| crystal | symmetry | case | experiment | theory | remark | result |
|---|---|---|---|---|---|---|
| ScLi6Na | R-3m | (10-10) facet, 7.2 Å thick film | - | RPBE | - | density of states within about 0.2 eV of the Fermi energy 0.804 states/eV per atom |
| Heusler Ni2MnSb | - | (110) facet, 4.2 Å thick film | - | r2SCAN+rVV10 | - | density of states within about 0.2 eV of the Fermi energy 0.611 states/eV per atom; near-EF spin polarization -51.16 %; largest atomic spin magnetic moment 4.052 μB |
| BiNa | - | film, in (110) orientation,, ≈7-Å-thick layer, film plane {100} in the underlying cubic frame | - | WC | - | density of states within about 0.2 eV of the Fermi energy 0.918 states/eV per atom |
| hcp Ag | - | (11-20) facet, 7.3 Å thick film | - | DFT (PBE) | doubtful | density of states within about 0.2 eV of the Fermi energy 0.252 states/eV per atom |
| 1T-TiSe2 | P-3m1 | - | - | rev-vdW-DF2 | - | density of states within about 0.2 eV of the Fermi energy 0.313 states/eV per atom; mean carrier speed at the Fermi energy 3.843 10⁵ m/s |
| PtMnTe2 | P-3m1 | (10-10) facet, 7.4 Å thick film | - | DFT (PBE) | - | density of states within about 0.2 eV of the Fermi energy 0.371 states/eV per atom; near-EF spin polarization 6.34 %; largest atomic spin magnetic moment 4.202 μB |
| NbTiO4 | Cmmm | (010) facet, 6.8 Å thick film | - | r2SCAN meta-GGA | - | density of states within about 0.2 eV of the Fermi energy 0.677 states/eV per atom |
| Zr2AlN | P63/mmc | - | - | r2SCAN meta-GGA | - | density of states within about 0.2 eV of the Fermi energy 0.365 states/eV per atom |
| ReTa | Cmmm | - | - | r2SCAN+SOC | - | density of states within about 0.2 eV of the Fermi energy 0.430 states/eV per atom; mean carrier speed at the Fermi energy 7.053 10⁵ m/s |
| Bh-ordered PtCo | - | - | PtCo (P4/mmm): ordered moment 1.7 μB (powder, for Co, neutron diffraction) | r2SCAN meta-GGA | - | density of states within about 0.2 eV of the Fermi energy 0.871 states/eV per atom; mean carrier speed at the Fermi energy 4.167 10⁵ m/s; near-EF spin polarization -64.43 %; largest atomic spin magnetic moment 2.146 μB |
| GeSe2 | P-3m1 | sheet, 4 layers | - | DFT-LDA | - | density of states within about 0.2 eV of the Fermi energy 0.325 states/eV per atom |
| CuOsZr2 | P4/mmm | (110) facet, 9.2 Å thick film | - | DFT (PBE) | - | density of states within about 0.2 eV of the Fermi energy 0.784 states/eV per atom |
| WTe2 | Pmn2_1 | 2D sheet, layer count 1 | - | PBE+D3(BJ) | - | density of states within about 0.2 eV of the Fermi energy 0.169 states/eV per atom |
| Al6Co | C2/m | (001) facet, 12.7 Å thick film | - | optB88-vdW | - | density of states within about 0.2 eV of the Fermi energy 0.446 states/eV per atom |
| SiTiN2 | R-3m | (11-20) facet, 6.9 Å thick film | - | DFT (PBEsol) | - | density of states within about 0.2 eV of the Fermi energy 0.376 states/eV per atom |
| CoAuSi2 | Pmc21 | (010) surface, 12.0 Å film | - | DFT (PBE) | - | density of states within about 0.2 eV of the Fermi energy 0.582 states/eV per atom |
| AuZnGa | - | (10-10) film, about 12 Å thick (on the ordered crystal's own axes), with Ag for the outermost Au | - | DFT (PBEsol) | - | density of states within about 0.2 eV of the Fermi energy 0.342 states/eV per atom |
| L12 Pt3Mn | Pm-3m | (111) surface, 4.5 Å film | - | r2SCAN meta-GGA | doubtful | density of states within about 0.2 eV of the Fermi energy 0.750 states/eV per atom; near-EF spin polarization -7.34 % |
| L11 CuNi | - | (11-20) facet, 4.9 Å thick film | - | DFT (PBEsol) | - | density of states within about 0.2 eV of the Fermi energy 1.221 states/eV per atom |
| TiMoSi2 | P21/m | (010) surface, 6.0 Å film | - | DFT (PBEsol) | - | density of states within about 0.2 eV of the Fermi energy 0.791 states/eV per atom |
| FeAgAs | P4/nmm | (001) facet, 6.1 Å thick film | - | DFT (PBE) | doubtful | density of states within about 0.2 eV of the Fermi energy 0.573 states/eV per atom |
| Al2Ti4CN | P-3m1 | (10-10) facet, 5.2 Å thick film | - | DFT (PBEsol) | - | density of states within about 0.2 eV of the Fermi energy 0.812 states/eV per atom |
| Al4Cu3 | C2/m | (100) facet, 8.8 Å thick film | - | PBE+D3 | doubtful | density of states within about 0.2 eV of the Fermi energy 0.382 states/eV per atom |
| L10 NiFe | P4/mmm | (110) facet, 5.2 Å thick film | - | DFT (PBE) | - | density of states within about 0.2 eV of the Fermi energy 1.028 states/eV per atom; near-EF spin polarization -67.33 %; largest atomic spin magnetic moment 2.966 μB |
| Ni2CeB2C | I4/mmm | (100) facet, 3.6 Å thick film | - | DFT (PBEsol) | - | density of states within about 0.2 eV of the Fermi energy 1.582 states/eV per atom |
| RuSc3C4 | Immm | - | - | r2SCAN meta-GGA | - | density of states within about 0.2 eV of the Fermi energy 0.322 states/eV per atom |
| ZnNa2 | I4/mcm | - | - | r2SCAN meta-GGA | - | density of states within about 0.2 eV of the Fermi energy 0.407 states/eV per atom |
| CrTiSi2 | Imm2 | (100) facet, 5.9 Å thick film | - | DFT (PBEsol) | doubtful | density of states within about 0.2 eV of the Fermi energy 0.806 states/eV per atom |
| ZnCo | P-6m2 | (11-20) facet, 7.7 Å thick film | - | DFT (PBEsol) | - | density of states within about 0.2 eV of the Fermi energy 0.926 states/eV per atom; near-EF spin polarization -64.29 %; largest atomic spin magnetic moment 1.573 μB |
| MoWNb | Fmm2 | (010) facet, 4.5 Å thick film | - | r2SCAN meta-GGA | - | density of states within about 0.2 eV of the Fermi energy 1.055 states/eV per atom |
| fluorite-type CoSi2 | Fm-3m | - | - | r2SCAN meta-GGA | - | density of states within about 0.2 eV of the Fermi energy 0.321 states/eV per atom; mean carrier speed at the Fermi energy 7.895 10⁵ m/s |
| ordered RuGe0.5Si0.5 | P4/mmm | (110) facet, 8.3 Å thick film | - | r2SCAN meta-GGA | - | density of states within about 0.2 eV of the Fermi energy 0.386 states/eV per atom |